Computed values

* delafossite LuAgO2(01-12) surface: r²SCAN valence band maximum below the vacuum level 5.30 eV
* SnBr2F2 (P4/mmm), (001) surface: rev-vdW-DF2 valence band maximum below the vacuum level 7.16 eV
* orthorhombic ScRb3As2(100) surface (#72): r2SCAN+rVV10 valence band maximum below the vacuum level 1.75 eV
* rhombohedral Cd2HgCl6(0001) surface (#166): r2SCAN+rVV10 valence band maximum below the vacuum level 7.89 eV
* monoclinic disodium carbonate(001) surface: r2SCAN+rVV10 valence band maximum below the vacuum level 4.01 eV
* orthorhombic Ra3SiO(100) surface (#62): r2SCAN+rVV10 valence band maximum below the vacuum level 1.90 eV
* YBi2O4Cl (P4/mmm), (001) surface: r2SCAN+D4 valence band maximum below the vacuum level 6.88 eV
* KNO2 (Imm2), (110) surface: r2SCAN+rVV10 valence band maximum below the vacuum level 5.19 eV
* orthorhombic LaInO3 (Pnma), (121) surface: r2SCAN+rVV10 valence band maximum below the vacuum level 6.05 eV
* MgMoO3 (P-1), (001) surface: r²SCAN valence band maximum below the vacuum level 2.65 eV
* rhombohedral AlCdAsSe(11-20) surface (#160): r2SCAN+rVV10 valence band maximum below the vacuum level 5.79 eV
* Pb2CrO5 (C2/m), (110) surface, no spin: r2SCAN+rVV10 valence band maximum below the vacuum level 5.64 eV
* 2H-tungsten(IV) sulfide(0001) surface: r2SCAN+rVV10 valence band maximum below the vacuum level 5.72 eV [experiment: WS2 (R3m): ionisation energy = 5.74 eV (film, 1 layer)]
* orthorhombic Be2CsBS4(100) surface (#46): r2SCAN+rVV10 valence band maximum below the vacuum level 2.98 eV
* rocksalt strontium monosulfide(100) surface (#225): r²SCAN valence band maximum below the vacuum level 4.76 eV
* monoclinic uranyl pyrovanadate(100) surface (#12): r2SCAN+rVV10 valence band maximum below the vacuum level 6.78 eV
* monoclinic lanthanum diphosphide(10-2) surface (#14): r2SCAN+rVV10 valence band maximum below the vacuum level 4.35 eV
* K2BaPo2 (P-3m1), (0001) surface: r2SCAN+rVV10 valence band maximum below the vacuum level 2.94 eV
* rhombohedral actinium oxyfluoride(0001) surface (#166): r2SCAN+D4 valence band maximum below the vacuum level 5.48 eV
* LaNCl (C2/m), (001) surface: r2SCAN+rVV10 valence band maximum below the vacuum level 4.39 eV
* alpha-uranic oxide(10-10) surface (#164): r2SCAN+rVV10 valence band maximum below the vacuum level 7.83 eV
* orthorhombic Hf2N2Te(001) surface (#71): r2SCAN+rVV10 valence band maximum below the vacuum level 5.71 eV
* TaTe2Cl2 (P-1), (001) surface: r2SCAN+rVV10 valence band maximum below the vacuum level 4.82 eV
* monoclinic CsCuO2H2(11-1) surface (#14): r2SCAN+rVV10 valence band maximum below the vacuum level 4.03 eV